First-principles data

CdZnSSe [P-6m2]
functional: PET-OMat-S (machine-learned potential)
remark: doubtful: it includes the strain energy of another functional's geometry
energy of formation: -0.5 eV/atom

SrPbZrTiO6 [F-43m]
functional: PBE+rVV10L+U
computed band gap: 2.9 eV

SnReS2Se2 [P3m1], +1% equibiaxial strain in (0001)
functional: PBE+D3(BJ)
strain normal to the (0001) plane: -0.603 %

CsCl-type ruthenium monosilicide [Pm-3m], -1.5% [001] uniaxial strain
functional: PBEsol
volume: 12 Å³/atom

Ru2Co3AgAl6 [P-3m1]
functional: revPBE
density of states within about 0.4 eV of the Fermi level: 0.465 states/eV per atom
spin polarisation near the Fermi level: -2.62 %
largest spin moment on one atom: 0.518 μB

In4Te2SeS [P3m1]
functional: PET-OMAD-S+D3(BJ) (machine-learned potential)
energy of formation: -0.3 eV/atom

LiSbO2 [P4mm], +0.8% [110] uniaxial strain
functional: LDA
computed smallest direct gap: 1.664 eV

Li2AuGa [F-43m], under 5 GPa pressure
functional: r2SCAN
lowest optical phonon at the zone centre (negative if imaginary): 150.6 cm⁻¹

HfVO4 [P2_1]
functional: PBEsol
net moment: 0.2 μB/atom

InLiO [P4/mmm]
functional: WC
volume: 13 Å³/atom

GaAl2As2P [Cm], +1.2% [100] uniaxial strain
functional: GFN1-xTB (tight binding)
volume: 22 Å³/atom

ordered Hf0.5Zr0.5 [P-6m2], +3% equibiaxial strain in (0001), other strain components zero
functional: PBE
lowest optical phonon at the zone centre (negative if imaginary): 82.56 cm⁻¹

Bi2Te2Se, sheet, +0.75% biaxial strain in its plane
functional: r2SCAN
hole mass (harmonic mean over directions): 0.636 m_e
energy relative to the unstrained cell: 0.826 meV/atom
mean in-plane stress, positive in tension: 0.602 N/m

CaPbZr2O6 [Pmm2]
functional: SevenNet-0 (machine-learned potential)
volume: 15 Å³/atom

Ta3VO10 [Pm]
functional: LDA
remark: doubtful
lattice constant b: 3.743 Å
mean distance to the nearest neighbour: 1.867 Å

MoCoSi4 [R-3m], under 10 GPa pressure
functional: r2SCAN
lattice constant a: 3.561 Å
lattice constant c: 21.94 Å
density: 5.524 g/cm³
mean distance to the nearest neighbour: 2.270 Å
mean distance from the Mo site to its 8 nearest neighbours: 2.577 Å

nitratine (NaNO3) [R-3c], -0.75% biaxial strain in the (0001) plane
functional: SevenNet-l3i5+D3(BJ) (machine-learned potential)
volume: 12 Å³/atom
expt.: unstrained NaNO3 (R-3c): volume 12.48 Å³/atom (293 K, diffraction)

GdAgGe [P-62m], +1.6% equibiaxial strain in (0001)
functional: PET-OMat-S (machine-learned potential)
volume: 22 Å³/atom
expt.: unstrained GdAgGe (P-62m): volume 20.92 Å³/atom (diffraction)

Na2AlInSi4O12 [C2], +2.4% equibiaxial strain in (001)
functional: PBE
mean electron mass: 0.45 m_e

K2Fe4Zn2O7 [P4_2/mnm]
functional: PBE+U
largest spin moment on one atom: 3.680 μB

Sr2ZrNbO6 [P4/mmm], initial symmetry P4mm
functional: MACE-MPA-0 (machine-learned potential)
energy relative to the P4/mmm structure: -1.21 meV/atom

beta′-AgZn
functional: PET-OMat-S (machine-learned potential)
shear modulus (Hill average): 20.40 GPa
Young's modulus (Hill average): 56.69 GPa
elastic constant C11: 89.83 GPa
elastic constant C12: 83.39 GPa
elastic constant C44: 53.53 GPa
Poisson's ratio (Hill average): 0.390
expt.: C11 101.9 GPa (ultrasonic pulse-echo data of Matsuo 1980), C44 54.8 GPa (ultrasonic pulse-echo data of Matsuo 1980)

Ba2HfZrO6 [P4/mmm], +1.5% [100] uniaxial strain
functional: HSE06@PBE
computed smallest direct gap: 5.106 eV

Na2VTeO6 [R3]
functional: PBE+U
energy of formation: -2.1 eV/atom